DFT results

| compound | space group | system | measured | functional | remark | result |
|---|---|---|---|---|---|---|
| Tl₃TeI | C2/m | - | - | rVV10 | - | polycrystalline transverse sound velocity 0.866 km/s; Debye temperature derived from elastic moduli 85.81 K |
| HfS₃ | P2₁/m | - | - | HSE06+D3 | - | volume 20.6 Å³/atom |
| BaSiO3 | R-3m | - | - | r2SCAN+D4 | - | volume 11.7 Å³/atom |
| Ir₄Mg₄AlB | C2/m | - | - | PET-OMAD-S (machine-learned potential) | - | volume 15.6 Å³/atom |
| wurtzite BP | - | +1.6% [0001] uniaxial strain, lateral dimensions fixed | - | r2SCAN | - | strain energy per atom 4.196 meV/atom; σ (uniaxial, tension positive) 7.303 GPa |
| 1T-TiS₂ | - | +1.2% shear deformation between [1-100] and [11-20] | - | HSE06+D3(BJ) | without LO-TO splitting | highest phonon wavenumber at q = 0 (without LO–TO splitting) 415 1/cm |
| KTlO₂ | P-3m1 | in the KInO₂ lattice | - | mBJ | - | computed VBM–CBM gap 2.52 eV |
| Pb2Zn2S3Se | R3m | - | - | B1WC | - | computed Eg^dir 1.944 eV |
| TiNbZr₄Zn₆ | I4/mmm | - | - | HSE06 | - | polycrystalline transverse sound velocity 2.531 km/s; Debye temperature derived from elastic moduli 324.9 K |
| Hf3Cu | P4/mmm | on the lattice of Hf3Pd | - | optPBE-vdW | - | D(E) averaged from about 0.2 eV below to about 0.2 eV above EF 1.012 states/eV per atom; average band velocity magnitude at EF 2.754 10⁵ m/s |
| Ga₃B₂As₅ | Imm2 | - | - | PBEsol | - | lowest optical-branch frequency at the BZ center (negative for an imaginary mode) 65.52 1/cm; lattice thermal conductivity at 300 K, averaged over x, y and z 28.87 W/mK; directionally averaged lattice thermal conductivity at 300 K without isotope scattering 29.55 W/mK |
| Ag2ZnSnS4 | Pc | -0.75% biaxial strain in the (001) plane | - | HISS+SOC | - | volume 22.9 Å³/atom |
| Cs2KRbCa4Sb4 | I4mm | - | - | optB88-vdW | - | G_Hill 8.82 GPa; E_Hill 22.97 GPa; largest normal-mode wavenumber at the simulation cell's Brillouin-zone center 221.8 1/cm; CsRbCa₂Sb₂–CsKCa₂Sb₂ mixing energy (P4mm endmembers as reference) 0.183 meV/atom; ν (Hill average) 0.302; speed of sound (longitudinal, polycrystalline) 3.007 km/s |
| ScHf₃O₂S₂ | P3m1 | in the ScHf₃C₂S₂ lattice | - | HSE06 | - | D(E) averaged from about 0.2 eV below to about 0.2 eV above EF 0.477 states/eV per atom |
| As₃P | P-1 | - | - | rVV10 | - | lowest optical-branch frequency at the BZ center (negative for an imaginary mode) 64.12 1/cm |
| AlPN2 | P-4m2 | - | - | vdW-DF-C09 | - | D(E) averaged from about 0.2 eV below to about 0.2 eV above EF 0.240 states/eV per atom; average band velocity magnitude at EF 8.202 10⁵ m/s |
| K₂TaRuO₆ | Fm-3m | - | - | rev-vdW-DF2+SOC | - | D(E) averaged from about 0.2 eV below to about 0.2 eV above EF 0.444 states/eV per atom; highest spin moment of any atom 0.840 Bohr magnetons; maximum absolute local orbital moment 0.023 Bohr magnetons |
| Ta₄AlGe | I422 | - | - | r2SCAN | - | D(E) averaged from about 0.2 eV below to about 0.2 eV above EF 0.550 states/eV per atom; directionally averaged bare plasma frequency 3.592 eV; unscreened plasma energy in the basal plane 2.704 eV; c-axis unscreened plasma energy 4.908 eV; direction-averaged ρλ 15.75 10⁻¹⁶ Ω m²; (ρλ)_ab 25.62 10⁻¹⁶ Ω m² |
| MgTiIrPt | I-4m2 | - | - | r2SCAN | - | ab-plane electron-phonon resistivity at 300 K 87.94 μΩ·cm; phonon-limited electrical resistivity ρc at 300 K 4.115 μΩ·cm; electron-phonon coupling constant λ 0.187; electron mean free path at 300 K 15.20 nm |
| FeAu₂Rh | I-4m2 | external pressure of 4 GPa | - | HSE06 | - | D(E) averaged from about 0.2 eV below to about 0.2 eV above EF 0.321 states/eV per atom; spin polarization near the Fermi level -36.10 %; highest spin moment of any atom 3.699 Bohr magnetons |
| MnAg2 | P4/nmm | - | - | r2SCAN | not the ground state; without LO-TO splitting | highest phonon wavenumber at q = 0 (without LO–TO splitting) 195 1/cm |
| Sr₂Sc₂O₅ | C2/m | - | - | evGW0@r2SCAN | - | computed VBM–CBM gap 5.59 eV |
| Hf₂Au₃Cu | P4mm | - | - | LDA | - | E_f -0.52 eV/atom |
| CaHfSiO₅ | C2/c | - | - | r2SCAN+D3(BJ)-ATM | doubtful: it includes the strain energy of another functional's geometry | E_f -3.50 eV/atom |
| LiAlSe₂ | I-42d | - | LiAlSe2 (Pna21): band gap 3.6 eV (powder, optical band gap) | HSE06 | - | computed VBM–CBM gap 3.97 eV |
| Ge₂Sn₅C | Pmm2 | - | - | r2SCAN | - | E_f 0.42 eV/atom |
| V6Mo3AlZn2 | Immm | - | - | PBEsol | - | volume 13.7 Å³/atom |
| ordered In₀.₂₅Ga₀.₂₅Al₀.₅N | C2/m | external pressure of 5 GPa | - | PBEsol | - | volume 9.5 Å³/atom |
| Zr₂InN | R-3m | - | - | HSE06 | - | lowest optical-branch frequency at the BZ center (negative for an imaginary mode) 90.83 1/cm |
| TaNi₂ | Cmmm | - | - | PBEsol | - | lowest optical-branch frequency at the BZ center (negative for an imaginary mode) 98.16 1/cm |
| ScCo | Pm-3m | - | - | HISS | without LO-TO splitting | highest phonon wavenumber at q = 0 (without LO–TO splitting) 236 1/cm |
| ordered TiAgCuIn₀.₅Al₀.₅ | P-4m2 | - | - | PET-OMat-S (machine-learned potential) | without LO-TO splitting | highest phonon wavenumber at q = 0 (without LO–TO splitting) 263 1/cm |